We ran PET-MAD-S 1.6 (machine-learned potential) on Au1 Sc1 Sn1 (#189) and found that its formation energy from the elements is -0.7 eV/atom. When cubic pyrochlore calcium pyrotantalate (+0.8% axial strain in the [111] direction) is calculated with DFT-PBEsol, the directional harmonic mean hole mass ⟨1/mh*⟩⁻¹ is 1.599 m₀, the energy relative to the unstrained structure is 0.619 meV atom⁻¹ and the uniaxial stress (tension positive) is 2.156 GPa. When chalcopyrite silver gallium telluride (-0.5% axial strain in the [110] direction) is calculated with DFT-r2SCAN, the volume is 31 Å³ per atom. When unstrained AgGaTe2 (I-42d) is measured, the volume is 29.51 Å³/atom (diffraction). We ran DFT-r2SCAN on Ag2 Au1 Sb4 (#12) (under biaxial strain of -1% in the (001) plane) and found that its volume is 25 Å³ per atom. When NiAs-type PtSn is calculated with DFT-r2SCAN, the DOS within ~0.2 eV of EF is 0.350 states/eV per atom and the mean magnitude of the group velocity on the Fermi surface is 10.15 10⁵ m/s. When Mo1 Ni1 (#221) is calculated with DFT-r2SCAN, the DOS within ~0.2 eV of EF is 1.471 states/eV per atom and the mean magnitude of the group velocity on the Fermi surface is 3.397 10⁵ m/s. When Y3Co (Cmcm) is calculated with DFT-r2SCAN, the volume is 26 Å³ per atom. We ran HSE06+D3 on fcc argon (#225) and found that its calculated electronic band gap is 10.2 eV. In the lab, Ar (Fm-3m) shows a band gap of 14.15 eV. We ran DFT-r2SCAN on Ba2 Bi2 O5 (#46) and found that its directional harmonic mean hole mass ⟨1/mh*⟩⁻¹ is 0.325 m₀ and its median energy of optical excitations is 6.210 eV. We ran DFT-PBEsol on Cd2Hg2SeTe3 (Ima2) and found that its energy relative to the ordered Amm2 structure is 5.472 meV atom⁻¹. When Cd2 Mg6 Se9 Te3 Zn4 (#6) is calculated with PBE0, the calculated electronic band gap is 2.2 eV. When Ca1 O2 Zn1 (#59) is calculated with DFT (LDA), the calculated electronic band gap is 2.4 eV. When Al4 As4 Ga1 P1 (#44) is calculated with MACE-MPA-0 (machine-learned potential), the GH is 36.77 GPa, the Hill-averaged Young's modulus is 96.01 GPa, the Hill-averaged Poisson ratio is 0.305, the empirically estimated Vickers hardness is 5.552 GPa, the polycrystalline longitudinal sound velocity is 5.964 km/s and the transverse acoustic velocity vT in polycrystalline form is 3.157 km/s. When Cu1 Pd1 Sc2 (#225) is calculated with vdW-DF3-opt1, the formation energy from the elements is -0.6 eV/atom. We ran DFT-r2SCAN on C5 Ge1 Si10 (#156) (under 8 GPa pressure) and found that its DOS within ~0.4 eV of EF is 0.229 states/eV per atom. We ran MGGAC on C51H33Cl3O4S4 (#1) (under 2 GPa pressure) and found that its calculated electronic band gap is 2.9 eV. When H1 In1 S1 (#6) (-1% axial strain in the [001] direction) is calculated with rev-vdW-DF2, the electron effective mass is 0.31 m₀. When Al3 O7 V1 (#160) (at the lattice parameters of Ga3VO7) is calculated with DFT-r2SCAN (remark: doubtful), the electron effective mass is 5.45 m₀. When Ba2 S1 Se3 Zn2 (#12) is calculated with DFT-HSE06, the formation energy from the elements is -1.5 eV/atom. We ran rVV10 on C14H8Se2 (#61) and found that its volume is 11 Å³ per atom. Experimentally, it has a volume of 11.95 Å³/atom (293 K, diffraction). When CCoTS (#42) is calculated with MS2, the largest local spin magnetic moment μ_spin is 2.347 Bohr magnetons. We ran HSE06+D3(BJ) on ordered GaTe0.25Se0.75 (#8) (uniaxially strained by +2.4% along [010], zero transverse strain) and found that its calculated direct band gap is 1.348 eV. When PdB2SiO6 (R-3) is calculated with DFT-r2SCAN, the volume is 9 Å³ per atom. We ran N12 on Hf1 Se1 Ta1 Te3 (#6) (under biaxial strain of +1% in the (001) plane) and found that its DOS within ~0.2 eV of EF is 0.488 states/eV per atom.